We ran PBEsol on AgGaSeTe (Cc) and found that its shortest interatomic distance d_min is 2.452 Å. When NiRu3Al4 (Im-3m) is calculated with PBEsol, the bulk modulus K is 208 GPa. When the (001) surface of rock-salt ZrC (Fm-3m) (9.4 Å film) is calculated with RPBE, the mean density of states in a window of roughly ±0.2 eV centred on EF is 0.153 states/eV per atom. When Ge2Sn3Si3 (R3m) is calculated with PET-OMAD-S (machine-learned potential), the E_form is 0.11 eV/atom. We ran PBE+D3(BJ) on ZrSnS4 (P2/m) (remark: doubtful) and found that its Voigt–Reuss–Hill shear modulus is 20.89 GPa, its isotropic Young's modulus in the Voigt–Reuss–Hill (VRH) scheme is 52.28 GPa and its VRH Poisson's ratio is 0.251. Experiment gives InSb (F-43m) a volume of 33.98 Å³/atom (diffraction). We ran PET-MAD-S 1.6+D3(BJ) (machine-learned potential) on InSb-I and found that its atomic volume is 34.4 Å³/atom. When a Ti_Sc center in ScNb3Re2 (Cm) (1 in 6) is calculated with PBE, the a-axis lattice constant is 9.290 Å, the b-axis lattice constant is 5.293 Å, the unit cell dimension c is 5.465 Å, the ⟨dNN⟩ (dopant site, 16-fold coordination) is 3.163 Å and the volumetric strain based on volume per atom is -0.505 %. When a (11-20)-oriented hexagonal NiTe surface (9.9 Å film) is calculated with PBE, the mean density of states in a window of roughly ±0.4 eV centred on EF is 0.712 states/eV per atom. When a (101)-oriented LaRu2P2 surface (I4/mmm) (11.3 Å film) is calculated with PBEsol, the surface energy per unit area is 1.76 J m⁻². We ran PBEsol on the (001) surface of naquite (FeSi) (6.6 Å film) and found that its net spin moment is 0.33 μB/atom. We ran PBE on TiIn3O6 (R3) and found that its mean density of states in a window of roughly ±0.4 eV centred on EF is 0.279 states/eV per atom, its spin polarization near EF is 29.46 %, its maximum local spin moment is 0.208 μ_B and its formation energy referenced to the R-3c phases of Ti2O3 and In2O3 is 38.05 meV per atom. When the (001) surface of InCl (Cmcm) (9.0 Å film) is calculated with PET-MAD-S 1.6 (machine-learned potential), the surface energy per unit area is 0.15 J m⁻². When a V_C⁰ center in HfZrCN (P3m1) (36-atom cell) is calculated with PBEsol, the avg. 1NN radial relaxation around the defect (+ outward, − inward) is 0.080 Å and the greatest distance moved by any host atom is 0.165 Å. We ran LDA on C14 HfAl2 (P63/mmc) and found that its mean density of states in a window of roughly ±0.4 eV centred on EF is 0.364 states/eV per atom. We ran PBEsol on the (11-20) surface of HfVN2 (P-6m2) (5.9 Å film) and found that its mean density of states in a window of roughly ±0.2 eV centred on EF is 0.711 states/eV per atom. We ran PBEsol on a (11-20)-oriented HgZnS2 surface (R3m) (7.9 Å film) and found that its surface energy per unit area is 0.30 J m⁻².